Computed values

DFT-PBEsol predicts that trigonal GaAlNAs (space group P3m1) has a V/N of 16.1 Å^3/atom. DFT (LDA) gives monoclinic Te<sub>2</sub>As<sub>2</sub>S (space group C2/m) ((100)-plane biaxial strain: +2.4%) (remark: doubtful: the gap is so narrow that the bands may be crossed or inverted) a computed E<sub>g</sub> of 0.02 eV. DFT-PBEsol gives rhombohedral AgIn (space group R-3m) a V/N of 20.0 Å^3/atom. PET-OMat-S (machine-learned potential) gives rhombohedral Ga<sub>5</sub>AlAs<sub>6</sub> (space group R3) a V/N of 23.8 Å^3/atom. DFT-PBEsol gives monoclinic La<sub>3</sub>Al<sub>3</sub>N<sub>2</sub>O<sub>6</sub> (space group Cm) (uniaxial strain ε = -1.2% along [001]) a m<sub>h</sub>* (harmonic average over directions) of 3.490 mₑ, a ΔE vs. the undeformed cell of 1.153 meV per atom and an applied uniaxial stress (σ > 0 for tension) of -1.949 GPa. vdW-DF-C09 predicts that wurtzite aluminum monophosphide (remark: without LO-TO splitting) has a highest optical phonon frequency at Γ of 435 1/cm. DFT-PBEsol predicts that tetragonal HfRuN<sub>2</sub> (space group P4/mmm) has a wavenumber of the lowest-lying optical phonon at the Brillouin zone centre (negative if imaginary) of -141.4 1/cm. DFT (LDA) predicts that natrite (disodium carbonate) ((001)-plane biaxial strain: -2.4%) has a V/N of 10.4 Å^3/atom. In experiments on unstrained Na2CO3 (C2/m), the volume is 11.56 Å³/atom (295 K, diffraction). DFT (r2SCAN) gives orthorhombic Sn<sub>2</sub>GeSi (space group C222) a DOS within ~0.2 eV of E<sub>F</sub> of 0.397 states/eV per atom and a mean Fermi velocity ⟨v<sub>F</sub>⟩ of 11.37 10⁵ m/s. MACE-MPA-0 (machine-learned potential) gives Zn2SiGeP4 (space group Pc) a B<sub>0</sub> of 81 GPa. r²SCAN+rVV10 predicts that trigonal NbWSe<sub>2</sub>Te<sub>2</sub> (space group P3m1) has a computed E<sub>g</sub> of 0.00 eV. PET-OMat-S (machine-learned potential) predicts that cubic CsLiTa<sub>2</sub>O<sub>6</sub> (space group Fm-3m) (under 2.5 GPa pressure) has a B<sub>0</sub> of 196 GPa. PET-MAD-S 1.6 (machine-learned potential) gives alpha-trisilicon tetranitride (space group P31c) (uniaxial strain ε = -0.5% along [0001]) a V/N of 10.4 Å^3/atom. When unstrained Si3N4 (P31c) is measured, the volume is 10.49 Å³/atom (diffraction). SevenNet-0 (machine-learned potential) predicts that tetragonal TiZrCrN<sub>3</sub> (space group I4mm) has a B<sub>0</sub> of 263 GPa. DFT (LDA) gives rhombohedral barium titanium oxide (remark: doubtful) a m<sub>h</sub>* (harmonic average over directions) of 1.120 mₑ. DFT-PBE predicts that 8H-ZnS (space group P63mc) has a computed E<sub>g</sub> of 2.12 eV. When ZnS (P63mc) is measured, the band gap is 3.83 eV (8H).